First-principles data

With PBEsol, we obtain for Ru3Pd (space group Pm-3m, cubic) a cell volume per atom of 14 Å³ per atom. Calculations on rock-salt ScAs (space group Fm-3m) (at 10 GPa) with r2SCAN yield a cell volume per atom of 19 Å³ per atom. In experiments on ScAs (Fm-3m) at ambient pressure, the volume is 20.39 Å³/atom (diffraction). With PET-OMat-S (machine-learned potential), we obtain for HfSiC2 (space group R3m, rhombohedral) a cell volume per atom of 13 Å³ per atom. With LDA, we obtain for L10 PdCd a cell volume per atom of 16 Å³ per atom. In the lab, it shows a volume of 16.64 Å³/atom (diffraction). Calculations on LiZnPS4 (lithium zinc thiophosphate) (space group I-4, tetragonal) (under 3 GPa) with PBEsol yield a cell volume per atom of 19 Å³ per atom. Experiment gives LiZnPS4 (I-4) at ambient pressure a volume of 20.96 Å³/atom (diffraction). Calculations on ordered CuI0.25Cl0.75 (space group P-43m, cubic) with GFN1-xTB (tight binding) yield a cell volume per atom of 23 Å³ per atom. Calculations on NaCl-type lithium iodide (+1% strain applied along the [001] axis) with MACE-MPA-0 (machine-learned potential) yield a cell volume per atom of 28 Å³ per atom. Measurements on unstrained LiI (Fm-3m) find a volume of 27.00 Å³/atom (diffraction). Calculations on vacancy-ordered double perovskite cesium tin(IV) bromide with r2SCAN yield a cell volume per atom of 37 Å³ per atom. Calculations on RbBiS2 (space group R-3m, rhombohedral) with PET-MAD-S 1.6 (machine-learned potential) yield a cell volume per atom of 29 Å³ per atom. Calculations on Cu2O (copper(I) oxide) (space group Pn-3m, cubic) (under 10 GPa) with MACE-MPA-0 (machine-learned potential) yield a cell volume per atom of 12 Å³ per atom. Experiment gives Cu2O (Pn-3m) at ambient pressure a volume of 12.97 Å³/atom (diffraction). Calculations on zinc-blende AlAs (space group F-43m) (-1.2% uniaxial strain along [110]) with GFN1-xTB (tight binding) yield a cell volume per atom of 22 Å³ per atom. Experimentally, unstrained AlAs (F-43m) has a volume of 22.67 Å³/atom (diffraction). Calculations on InGaN2 (space group P3m1) (-2% biaxial strain in the (0001) plane) with LDA yield a cell volume per atom of 13 Å³ per atom.